PBE gives Bi (P4/nmm) an average volume per atom of 35.2 Å³/atom. In experiments on Bi (R-3m), the volume is 34.99 Å³/atom (4 K, diffraction).
PET-OMat-S (machine-learned potential) predicts that MnCoPI (P3m1) has an average volume per atom of 18.0 Å³/atom.
PET-OMat-S (machine-learned potential) predicts that tantalum nitride (P63/mmc) (-1.5% (0001) biaxial strain) has an average volume per atom of 10.7 Å³/atom. Experimentally, unstrained TaN (P63/mmc) has a volume of 9.89 Å³/atom (diffraction).
PET-OMAD-S (machine-learned potential) gives ZrMoSi4 (Cmme) an E_f of -0.51 eV atom⁻¹.